Calculated properties

SCAN run on MoNi3 [Pmmn] (remark: doubtful: it includes the strain energy of another functional's geometry) finished: formation energy = -0.05 eV per atom
rev-vdW-DF2 run on AlBN₂ [Pmmn] finished: lattice constant a = 2.768 Å, lattice constant b = 5.425 Å, lattice constant c = 5.052 Å, density = 2.880 g/cm³, mean distance to the nearest neighbour = 1.556 Å
PBEsol+SOC run on GeSe, two-dimensional crystal, -3% equibiaxial in-plane strain (remark: doubtful: the k-points may have missed a band edge, or a crossing of bands) finished: calculated band gap = 0.40 eV
revTPSS run on WSe₃ (tungsten selenide) [P4/ncc] (remark: doubtful: it includes the strain energy of another functional's geometry) finished: formation energy = -0.02 eV per atom
DFT (PBEsol) run on GeSi₃O₈ [C2], biaxially strained by -2% in the (001) plane finished: longest distance from O to its first shell of neighbours = 1.761 Å, strain normal to the (001) plane = -0.019 %
DFT (PBEsol) run on CaPbZrTiO₆ [Pm], under biaxial strain of +3% in the (010) plane, other dimensions fixed finished: energy relative to the unstrained cell = 14.97 meV/atom, mean in-plane stress, positive in tension = 5.524 GPa
PET-OMat-S (machine-learned potential) run on MgAl₂O₄ (magnesium aluminum oxide) [Imma], under biaxial strain of +2.4% in the (010) plane, other dimensions fixed (remark: without LO-TO splitting) finished: highest zone-center phonon frequency = 699 cm⁻¹ [observed: unstrained MgAl2O4 (cubic spinel, Fd-3m): highest zone-centre phonon = 768 cm⁻¹ (single crystal, confocal Raman)]
HSE06@PBE run on Al₂SeS [P6̄m2] finished: calculated band gap = 1.99 eV